Computed values

r2SCAN+U gives MnNiSi<sub>2</sub>O<sub>6</sub> [P2<sub>1</sub>/c] a calculated direct gap E<sub>g</sub>^dir of 3.57 eV. HSE06 hybrid DFT predicts that RbBa2PCl2 [P63/mmc] has a calculated direct gap E<sub>g</sub>^dir of 2.10 eV and a calculated E<sub>gap</sub> with SO coupling of 2.09 eV. HSE06 hybrid DFT predicts that Ga<sub>2</sub>InZnAs<sub>3</sub>Te [Pmn2<sub>1</sub>] has a calculated direct gap E<sub>g</sub>^dir of 1.05 eV and a calculated E<sub>gap</sub> with SO coupling of 0.95 eV. HSE06 hybrid DFT predicts that AlGaCuLiS<sub>4</sub> [P222<sub>1</sub>] has a calculated direct gap E<sub>g</sub>^dir of 3.20 eV. r2SCAN meta-GGA gives IrNaS<sub>2</sub> [P-3m1] a calculated direct gap E<sub>g</sub>^dir of 1.55 eV and a calculated E<sub>gap</sub> with SO coupling of 1.45 eV. HSE06 hybrid DFT predicts that Ga<sub>2</sub>CuAsTe<sub>2</sub> [I-4m2] has a calculated direct gap E<sub>g</sub>^dir of 0.93 eV. HSE06 hybrid DFT gives SnGa<sub>2</sub>MgN<sub>4</sub> [P-42<sub>1</sub>c] a calculated direct gap E<sub>g</sub>^dir of 2.17 eV. HSE06 hybrid DFT gives TiMgAc<sub>2</sub>S<sub>6</sub> [P2<sub>1</sub>/c] a calculated direct gap E<sub>g</sub>^dir of 1.96 eV. HSE06 hybrid DFT gives InPS4 [I-4] a calculated direct gap E<sub>g</sub>^dir of 3.60 eV and a calculated E<sub>gap</sub> with SO coupling of 3.46 eV. As measured, it has a band gap of 3.44 eV. HSE06 hybrid DFT predicts that BeZnSi<sub>2</sub>N<sub>4</sub> [I-4] has a calculated direct gap E<sub>g</sub>^dir of 4.97 eV, a theoretical density of 4.18 g cm⁻³ and a formation energy ΔE<sub>cp</sub> relative to the most competing phases of 58 meV per atom. HSE06 hybrid DFT gives LaTlO<sub>2</sub> [R-3m] a calculated direct gap E<sub>g</sub>^dir of 2.84 eV and a calculated E<sub>gap</sub> with SO coupling of 2.71 eV. HSE06 hybrid DFT predicts that Ga<sub>6</sub>Cd<sub>2</sub>S<sub>11</sub> [C2] has a calculated direct gap E<sub>g</sub>^dir of 2.82 eV. HSE06 hybrid DFT predicts that Ca<sub>3</sub>TeO<sub>6</sub> [R-3] has a calculated direct gap E<sub>g</sub>^dir of 5.26 eV and a calculated E<sub>gap</sub> with SO coupling of 4.96 eV. HSE06 hybrid DFT predicts that Mo<sub>2</sub>HgCaO<sub>8</sub> [P2/c] has a calculated direct gap E<sub>g</sub>^dir of 3.27 eV and a calculated E<sub>gap</sub> with SO coupling of 3.14 eV. HSE06+D3 gives ZnMgCaCs<sub>3</sub>As<sub>3</sub> [Aem2] a calculated direct gap E<sub>g</sub>^dir of 1.84 eV, a calculated E<sub>gap</sub> with SO coupling of 1.68 eV, a theoretical density of 4.69 g cm⁻³ and a formation energy ΔE<sub>cp</sub> relative to the most competing phases of 16 meV per atom. HSE06 hybrid DFT predicts that Ta<sub>2</sub>CaO<sub>6</sub> [Pnma] has a calculated direct gap E<sub>g</sub>^dir of 5.12 eV and a calculated E<sub>gap</sub> with SO coupling of 5.10 eV. Experimentally, Ta2CaO6 (phase not stated) has a band gap of 4.0 eV.